- kyawthuite (BiSbO₄) (C2/c): RPBE εs 20.2 [observed: static permittivity 19.3 (powder, microwave dielectric measurement)]
- tetragonal Na₃PS₄ (P4̄2₁c): revPBE+D3 maximum phonon frequency at Γ with the non-analytical term correction 554 cm⁻¹
- tetragonal GaAgS₂: B3LYP calculated smallest direct band-gap energy Eg,dir 2.33 eV [observed: band gap 2.64 eV (optical absorption edge)]
- Heusler Ru2MnSi (Fm-3m): MS2 local spin moment on Mn 2.97 μB
- ilmenite FeTiO3 (R-3): RPBE local spin moment on Fe 3.36 μB [observed: ordered moment 4 μB (ilmenite, for Fe)]
- CsCl-type AlFe: DFT (LDA) cell length a 2.816 Å [observed: a = 2.89 Å (simple cubic)]
- GaTi₂N MAX phase: HSEsol C33 332 GPa, C44 139 GPa, C66 138 GPa
- Ni₂LuB₂C (I4/mmm): DFT (LDA) cell volume per atom 10.0 Å³/atom
- SrO₂H₂ (Pnma): DFT-PBEsol heat of formation -1.91 eV per atom [observed: formation enthalpy -959.4 kJ/mol (298 K)]
- Heusler Pd₂LiGe: SCAN heat of formation -0.65 eV per atom
- YbTe (Fm3̄m): r²SCAN+rVV10, at 300 K with vibrations cell volume per atom 30.6 Å³/atom [observed: volume 32.31 Å³/atom (diffraction)]
- CaZn2N2 (P-3m1): MS2 heat of formation -0.39 eV per atom